We ran DFT-PBEsol on rhombohedral HfGa₂SrO₆ [#155] and found that its calculated energy band gap is 3.32 eV.
We ran DFT-PBE on TiO₂(B) (6 GPa) and found that its calculated energy band gap is 2.85 eV. Experiment gives TiO2 (TiO2 (B), C2/m) a band gap of 3.0 eV (n-type).
When rhombohedral AlGaIn₂O₆ [#146] is calculated with GW (G₀W₀@PBE), the calculated energy band gap is 3.65 eV.
When rhombohedral Ga₄Ni₃Pt [#146] (+1.5% biaxial strain in (0001), no Poisson relaxation) is calculated with DFT-PBE, the calculated energy band gap is 0.00 eV.
When trigonal AlMo₂Zr₃N₆ [#156] (+3% uniaxial deformation along [0001], cell otherwise fixed) is calculated with DFT-PBE, the calculated energy band gap is 0.00 eV.
When BaSrZr2O6 [Cmcm] (-1.6% biaxial strain in the (001) plane) is calculated with DFT-PBEsol, the calculated energy band gap is 3.32 eV.
We ran DFT-PBEsol on hexagonal Au₆CSi₂ [#189] (8 GPa) and found that its calculated energy band gap is 0.00 eV.
When KPt2S3 [R-3m] is calculated with HSE06@PBE, the calculated energy band gap is 2.13 eV.
We ran DFT-PBEsol on monoclinic ordered NiGe₀.₅Si₀.₅ [#4] (-2.4% biaxial strain in (001), no Poisson relaxation) and found that its calculated energy band gap is 0.00 eV.
When orthorhombic Y₂Se₃ [#62] (biaxially strained by -1% in the (001) plane) is calculated with DFT (LDA), the calculated energy band gap is 0.24 eV.
When monoclinic Sn₃PbO₄ [#8] is calculated with PBE0@PBE, the calculated energy band gap is 2.79 eV.
We ran hybrid DFT (HSE06) on Cu2InAlO4 [P-3m1] (+3% biaxial strain in the (10-10) plane, other dimensions held) and found that its calculated energy band gap is 1.85 eV.
When HfSn2GeO8 [Pmmm] (-1.6% biaxial strain in the (100) plane) is calculated with PBE0@PBE, the calculated energy band gap is 3.92 eV.
We ran PBE0@PBE on GaN [P63/mmc] and found that its calculated energy band gap is 3.20 eV. When GaN (2H, P63mc) is measured, the band gap is 3.44 eV (direct).
When NaCl-type SnSb (biaxially strained by +1.6% in the (001) plane) is calculated with LDA (VWN), the calculated energy band gap is 0.00 eV. When unstrained SnSb (alloy, R-3m) is measured, the band gap is 0 eV (metallic, no gap).
When monoclinic FeKS₂ [#15] is calculated with DFT-PBE, the calculated energy band gap is 0.44 eV. In the lab, it shows a band gap of 0.35 eV.
We ran DFT-PBEsol on Ba3SrTa2O9 [P-3m1] (+1.6% biaxial strain in the (11-20) plane, other dimensions held) and found that its calculated energy band gap is 3.48 eV.
We ran DFT-PBE on monoclinic GaInPAs [#8] (remark: doubtful: the gap is so narrow that the bands may be crossed or inverted) and found that its calculated energy band gap is 0.12 eV.
We ran DFT-PBE on tetragonal GaIn₂Cu₃Se₆ [#115] (biaxially strained by +0.5% in the (001) plane) and found that its calculated energy band gap is 0.00 eV.
We ran DFT (r2SCAN) on high quartz (SiO₂) and found that its calculated energy band gap is 6.29 eV. As measured, SiO2 (amorphous) has a band gap of 8.9 eV (approximate).
We ran DFT (r2SCAN) on orthorhombic AlCuNb₂ [#47] (biaxially strained by +2% in the (001) plane) and found that its calculated energy band gap is 0.00 eV.
When C5SiN8 [I-4] is calculated with HSE06@PBE, the calculated energy band gap is 4.24 eV.
When monoclinic GeSi₂N₄ [#6] (biaxially strained by +1.5% in the (100) plane) is calculated with DFT-PBEsol, the calculated energy band gap is 3.17 eV.
When hexagonal ordered CaCl₁.₅Br₀.₅ [#187] is calculated with DFT-PBEsol, the calculated energy band gap is 4.03 eV.